Calculated properties

## zirconium trichloride (P6₃/mcm), hafnium on the zirconium site, doped with 25% hafnium
r²SCAN+D3(BJ) results
unit cell dimension a: 6.334 angstrom
cell parameter along the c axis: 5.993 angstrom
doped-site bond distance d_avg, averaged over the 6 nearest neighbours: 2.500 angstrom
change in average atomic volume: -0.570 %

## D022 titanium trialuminide
LDA results
unit cell dimension a: 3.784 angstrom
cell parameter along the c axis: 8.499 angstrom
ρ_calc: 3.516 g/cm3
average nearest-neighbor distance ⟨d_NN⟩: 2.676 angstrom
minimum interatomic distance: 2.676 angstrom
measured: a = 3.85, c = 8.59 Å (D0_22), density 3.4 g/cm³

## 4H-tin diselenide, bismuth on the tin site, 1-in-8 doping, with -3% equibiaxial strain parallel to (0001)
PBE+D3(BJ) results
unit cell dimension a: 3.724 angstrom
cell parameter along the c axis: 12.34 angstrom
doped-site bond distance d_avg, averaged over the 6 nearest neighbours: 2.810 angstrom
change in average atomic volume: 0.019 %

## Co4 Ge1 Si5 Zr6 (Cm)
PBEsol results
unit cell dimension a: 9.901 angstrom
lattice constant b: 3.829 angstrom
cell parameter along the c axis: 12.93 angstrom
lattice angle β of the conventional cell: 90.82 °

## strontium stannate (Imma), chlorine on the oxygen site (3-fold site), 1 of 24 replaced
r2SCAN results
unit cell dimension a: 5.742 angstrom
lattice constant b: 8.361 angstrom
cell parameter along the c axis: 5.787 angstrom
doped-site bond distance d_avg, averaged over the 2 nearest neighbours: 2.462 angstrom
change in average atomic volume: 4.735 %

## indium arsenide (I4̄m2), (001) biaxial strain, ε_∥ = -3%
PBEsol results
unit cell dimension a: 4.175 angstrom
cell parameter along the c axis: 6.290 angstrom

## cubic perovskite cesium calcium bromide (Pm3̄m)
PBE results
unit cell dimension a: 5.770 angstrom
ρ_calc: 3.567 g/cm3
average nearest-neighbor distance ⟨d_NN⟩: 3.124 angstrom
mean nearest-neighbour (NN) distance of bromine for a coordination number of 2: 2.885 angstrom
measured: a = 5.69 Å; CsCaBr3 (Pm-3m): density 3.72 g/cm³ (Eu2+-doped)

## C1 N1 Zr3, (0001)-oriented film, roughly 10 angstroms thick
PBEsol results
unit cell dimension a: 5.652 angstrom
average nearest-neighbor distance ⟨d_NN⟩: 2.188 angstrom
z_max − z_min of the atomic positions: 9.103 angstrom

## Se1 Te1 (C2), bismuth on the tellurium site (site 1 of 2), doped with 8.33% bismuth
PBEsol results
unit cell dimension a: 13.14 angstrom
lattice constant b: 4.153 angstrom
cell parameter along the c axis: 7.332 angstrom
doped-site bond distance d_avg, averaged over the 2 nearest neighbours: 2.809 angstrom
change in average atomic volume: 0.035 %

## Ag (Fm-3m), Li substituting for Ag, 6.25% Li
PBE results
unit cell dimension a: 4.135 angstrom
doped-site bond distance d_avg, averaged over the 12 nearest neighbours: 2.905 angstrom
change in average atomic volume: -1.013 %

## Mo1 N2 Zr1 (P6̄m2)
r2SCAN results
unit cell dimension a: 2.977 angstrom
cell parameter along the c axis: 5.707 angstrom

## Al2 Ga1 N4 Y1 (C2/m)
r2SCAN results
unit cell dimension a: 10.19 angstrom
lattice constant b: 3.057 angstrom
cell parameter along the c axis: 5.323 angstrom
ρ_calc: 5.458 g/cm3
average nearest-neighbor distance ⟨d_NN⟩: 2.051 angstrom
lattice angle β of the conventional cell: 99.79 °

## Cs2S3 (Cmc21)
r2SCAN results
unit cell dimension a: 7.719 angstrom
lattice constant b: 11.16 angstrom
cell parameter along the c axis: 8.162 angstrom
ρ_calc: 3.421 g/cm3
average nearest-neighbor distance ⟨d_NN⟩: 2.630 angstrom
minimum interatomic distance: 2.081 angstrom
measured: a = 7.712, b = 10.939, c = 8.111 Å (diffraction, on the paper's own axes), density 3.47 g/cm³

## Au1 Pd2 Sn2 (P3m1), aluminum on the tin site (6-fold site), 1 of 12 replaced
PBEsol results
unit cell dimension a: 4.417 angstrom
cell parameter along the c axis: 5.586 angstrom
doped-site bond distance d_avg, averaged over the 6 nearest neighbours: 2.599 angstrom
change in average atomic volume: -1.472 %

## Ba1 N2 Na4 (Fddd), oxygen on the nitrogen site, 1 of 8 replaced
PBE results
unit cell dimension a: 6.450 angstrom
lattice constant b: 6.454 angstrom
cell parameter along the c axis: 30.18 angstrom
doped-site bond distance d_avg, averaged over the 2 nearest neighbours: 2.237 angstrom
change in average atomic volume: -0.035 %

## Mg1 Se3 Te2 Zn4 (Cm), arsenic on the selenium site (next to 4 Zn), doped with 11.1% arsenic
r2SCAN results
unit cell dimension a: 13.88 angstrom
lattice constant b: 4.143 angstrom
cell parameter along the c axis: 10.24 angstrom
doped-site bond distance d_avg, averaged over the 4 nearest neighbours: 2.401 angstrom
change in average atomic volume: -0.222 %